Computed values

Q: What does LDA give for Cu6ZnGa intermetallic (P-6m2, No. 187) (remark: doubtful: it includes the strain energy of another functional's geometry)?
A: The formation energy per atom is -0.11 eV/atom.

Task: estimate the HSE06 result for ScPtCoIn intermetallic (F-43m, No. 216).
Answer: magnetization M 0.33 μB/atom

Q: What does Hartree-Fock give for ordered Mg0.8Hg0.2S0.2Te0.8 (R3m, No. 160)?
A: The atomic volume is 33.5 Å^3/atom.

Q: What does HSE12s+SOC give for C7Hf3Si4 (R3m, No. 160)?
A: The electron effective mass is 0.69 m_0.

Q: What does r2SCAN give for BaOSeZn (P6_3mc, No. 186)?
A: The electron effective mass is 0.22 m_0.

Task: estimate the HSE06 result for perovskite FeO3Sr.
Answer: density of states within about 0.2 eV of the Fermi energy 0.079 states/eV per atom, spin polarization P close to the Fermi level 100 % and maximum local spin moment 3.641 Bohr magnetons
In experiments on FeO3Sr (Pm-3m), the ordered moment is 2.7 μB (cubic perovskite, for Fe, spiral order, near-stoichiometric oxygen).

Q: What does HSE06 give for ordered SrZnInAl1.5Ga0.5 (C2, No. 5)?
A: The density of states within about 0.2 eV of the Fermi energy is 0.210 states/eV per atom.

Q: What does SevenNet-l3i5 (machine-learned potential) give for calcium niobium oxide (Ca3NbO4) (P2/c, No. 13) (on the lattice of Ca3VO4)?
A: The lowest Γ-point phonon frequency excluding acoustic modes (imaginary reported as negative) is -179.0 cm⁻¹.

Task: estimate the r2SCAN result for CaPtCu4 (P-6m2).
Answer: density of states within about 0.2 eV of the Fermi energy 0.280 states/eV per atom, directionally averaged bare plasma frequency 4.918 eV, ab-plane unscreened plasma frequency 4.731 eV, free-carrier plasma energy in the c direction 5.271 eV, directionally averaged resistivity–mean free path product 14.83 10⁻¹⁶ Ω m² and ρλ perpendicular to the c-axis 15.99 10⁻¹⁶ Ω m²

Task: estimate the HISS result for SiC (Imm2).
Answer: atomic volume 10.6 Å^3/atom
Measurements on SiC (27-layer polytype, R3m) find a volume of 10.34 Å³/atom (diffraction).

Task: estimate the r2SCAN result for K3La3S3SeTe2 (Cm, No. 8).
Answer: static k value 12.4

Q: What does HSE06 give for ordered In0.5Ga0.25Al0.25Sb0.25P0.75 (Pm, No. 6) (remark: doubtful: it includes the strain energy of another functional's geometry)?
A: The Ga3AlSbP3–In3AlSbP3 mixing energy (Pm endmembers as reference) is -22.38 meV atom⁻¹.

Task: estimate the PBEsol result for B7NP6 (I-4m2) (-3.6% uniaxial strain along [001]).
Answer: calculated energy gap 0.28 eV

Task: estimate the r2SCAN result for yttrium platinum silicide (YPt2Si2) (I4/mmm, No. 139).
Answer: crystal density 10.38 g/cc, mean nearest-neighbour (NN) spacing 2.550 Å, a 4.179 Å, lattice parameter c 9.802 Å and average distance from the Pt site to its 4 nearest neighbors 2.452 Å

Q: What does PBEsol0 give for indium gallium nitride (In2GaN3) (P-3m1, No. 164) (+1.5% uniaxial strain along [0001], other dimensions held)?
A: The calculated energy gap is 1.98 eV.

Q: What does PBEsol give for CSiTa2 (P6_3/mmc, No. 194)?
A: The atomic volume is 13.5 Å^3/atom.

Q: What does HSE06 give for Rh4Ni (I4/m)?
A: The lowest Γ-point phonon frequency excluding acoustic modes (imaginary reported as negative) is 133.6 cm⁻¹.

Q: What does r2SCAN give for sodium mercury selenide (Na2HgSe2) (I4/mmm, No. 139)?
A: The static k value is 7.1.

Q: What does PBEsol give for hafnium vanadium sulfide (HfV2S4) (Imma, No. 74)?
A: The formation energy per atom is -1.10 eV/atom.

Task: estimate the HSE12s result for AgCuGeHgS4 (I-4, No. 82).
Answer: electron effective mass 0.16 m_0

Task: estimate the r2SCAN result for BiOSbSe2 (Cmc2_1, No. 36).
Answer: formation energy per atom -0.58 eV/atom

Q: What does r²SCAN+D3(BJ) give for calcium magnesium vanadium iodide (CaMgVI6) (P312, No. 149) (+2% biaxial strain in the (0001) plane)?
A: The maximum local spin moment is 2.803 Bohr magnetons, the E_strained − E_unstrained is 4.635 meV atom⁻¹ and the half-trace of the in-plane stress tensor (compression negative) is 1.004 GPa.

Q: What does r2SCAN give for K3InI4 (I4/mmm) (+2% uniaxial strain along [100])?
A: The E_strained − E_unstrained is 1.583 meV atom⁻¹ and the longitudinal stress in uniaxial tension (+) or compression (−) is 0.548 GPa.

Task: estimate the BEEF-vdW result for barium indium oxide (Ba3InO) (Pm-3m, No. 221).
Answer: density of states within about 0.2 eV of the Fermi energy 0.977 states/eV per atom, Voigt–Reuss–Hill shear modulus 15.56 GPa, isotropic Young's modulus in the Voigt–Reuss–Hill (VRH) scheme 40.05 GPa, elastic stiffness c11 46.79 GPa, elastic stiffness c12 23.67 GPa and elastic stiffness c44 18.98 GPa